Simulation summary

HISS predicts that ReTaHf2S4Se4 (C2/m) has a calculated VBM–CBM gap of 0.0 eV.
PBEsol predicts that CdGaCsBr6 (P312) has a B0 of 15 GPa.
vdW-DF-cx gives TiO2-B a calculated min. direct gap of 2.954 eV. Measurements on TiO2 (anatase, I41/amd) find a smallest direct gap of 3.5 eV.
PBEsol+DMFT predicts that Ir5Mn (P2/m) has a largest persistent d-electron local moment in the paramagnet of 2.167 Bohr magnetons and a maximum instantaneous local moment of a d shell of 2.853 Bohr magnetons.
r2SCAN gives zinc blende BeTe a B0 of 60 GPa. As measured, it has a bulk modulus of 66.8 GPa.
SevenNet-0 (machine-learned potential) gives SrHOBr (P63mc) a lowest zone-centre optic mode frequency (negative when imaginary) of 33.87 1/cm.
PBEsol gives CdSn3Se4 (P4/mmm) (+3% shear strain between [100] and [001]) a density of electronic states g(E) within roughly 0.2 eV on either side of the Fermi level of 0.123 states/eV per atom, a strain energy per atom of 1.064 meV atom⁻¹ and a shear stress of 0.452 GPa.
LDA predicts that 1T-SiTe2 (P-3m1) (on the lattice of AsTe2) (remark: doubtful) has a mean carrier speed at the Fermi energy of 8.535 10⁵ m/s.
PBEsol+DMFT gives Sc3TiSn2N2 (P3m1) a largest persistent d-electron local moment in the paramagnet of 0.149 Bohr magnetons, a maximum instantaneous local moment of a d shell of 1.575 Bohr magnetons and a mass enhancement factor of 1.096.
r2SCAN gives YLa2O3 (P-3m1) (+2.4% (0001) biaxial strain, out-of-plane dimension fixed) a lowest zone-centre optic mode frequency (negative when imaginary) of 98.75 1/cm.
r2SCAN predicts that Au2BaO4 (I41/a) (uniaxial strain ε = +2.4% along [001]) has a unit-cell parameter a of 6.407 Å, a lattice parameter c of 10.52 Å, a crystallographic density Dx of 9.159 g/cm³, an average nearest-neighbor distance of 2.119 Å, a shortest Ba nearest-neighbour distance of 2.746 Å and a distance from Ba to its farthest first-shell neighbor of 2.801 Å. As measured, unstrained Au2BaO4 (I41/a) has a = 6.43, c = 10.251 Å (diffraction).
PBEsol predicts that Cd4SSe2Te (R3m) has a volume of 29 Å³/atom.
WC predicts that spinel Mg2GeO4 (under 9 GPa) has a volume of 10 Å³/atom. Experimentally, Mg2GeO4 (Fd-3m) at ambient pressure has a volume of 10.01 Å³/atom (diffraction).
r2SCAN gives WHf3O8 (Immm) (remark: without LO-TO splitting) a highest Γ-point phonon frequency of 781 1/cm.
PBEsol predicts that Ag2RhBa (R3m) has a volume of 25 Å³/atom.
WC gives WZr3 (Immm) (keeping the Ta3W lattice) a calculated VBM–CBM gap of 0.0 eV.
r2SCAN gives Ga3AgBa (I4mm) (+0.8% (001) biaxial strain) (remark: without LO-TO splitting) a highest Γ-point phonon frequency of 164 1/cm.
r²SCAN+SOC gives SnInAgMg (P3m1) a density of electronic states g(E) within roughly 0.2 eV on either side of the Fermi level of 0.265 states/eV per atom and a mean carrier speed at the Fermi energy of 9.647 10⁵ m/s.
r2SCAN predicts that ZnNbPt2 (P4/mmm) (remark: doubtful) has a mean carrier speed at the Fermi energy of 6.308 10⁵ m/s.
BLYP+D3(BJ) predicts that cinnabar-type HgO (+3% (11-20) biaxial strain) has a strain energy per atom of 5.882 meV atom⁻¹ and an avg. in-plane stress (+ = tension) of 1.765 GPa.
rVV10 gives AlGa3P2N2 (Pmm2) (remark: doubtful: it includes the strain energy of another functional's geometry) an excess enthalpy over a mechanical mixture of Pmm2 Ga3AlN4 and Pmm2 Ga3AlP4 of 235.3 meV atom⁻¹.
LDA gives Mg2CaSb2 (P-3m1) (+3% (0001) biaxial strain, out-of-plane dimension fixed) a calculated min. direct gap of 0.986 eV.
LDA predicts that B3PAsSb (Cm) has a mh* (harmonic average over directions) of 0.255 m₀.
HSE06 gives Zn3Hg2S5 (R3m) (uniaxial strain ε = -1% along [11-20]) a calculated VBM–CBM gap of 1.5 eV.
HSE06 gives Be2Rb2BrCl5 (Cm) a calculated VBM–CBM gap of 6.3 eV.
r2SCAN predicts that TiBiS2 (P-6m2) (+1.8% shear strain between [11-20] and [0001]) has a calculated VBM–CBM gap of 0.0 eV.
HSE06+D3(BJ) gives MoWS3Te (P3m1) a calculated VBM–CBM gap of 0.6 eV.
r²SCAN+D3(BJ) predicts that Nb2YKCs2O8 (P3m1) (remark: doubtful: the cell and its end members may not have kept one structure) has an excess enthalpy over a mechanical mixture of P-3m1 K3YNb2O8 and P-3m1 Cs3YNb2O8 of 1.481 meV atom⁻¹.
r2SCAN gives BiPO4 (Cmcm) (under 8 GPa) a unit-cell parameter a of 6.850 Å, a lattice parameter b of 6.227 Å, a lattice parameter c of 7.008 Å, a crystallographic density Dx of 6.755 g/cm³, an average nearest-neighbor distance of 1.666 Å and a shortest O nearest-neighbour distance of 1.529 Å. Experiment gives BiPO4 (P21/m) at ambient pressure a density of 6.323 g/cm³.
r²SCAN+D3(BJ)-ATM gives FrGaO2 (I-42d) (-3.6% biaxial strain in the (001) plane, other dimensions held) a calculated VBM–CBM gap of 4.1 eV.
PBEsol predicts that InBi (P4/nmm) (+0.75% shear strain between [100] and [001]) (remark: without LO-TO splitting) has a highest Γ-point phonon frequency of 117 1/cm.
Stillinger-Weber (force field) gives Zn3Se2Te (P3m1) a Voigt–Reuss–Hill shear modulus of 32.38 GPa, a Hill-averaged Young's modulus of 85.23 GPa, a second-order elastic constant C11 of 141.8 GPa, a second-order elastic constant C12 of 64.48 GPa, a second-order elastic constant C13 of 46.72 GPa and a second-order elastic constant C33 of 107.7 GPa.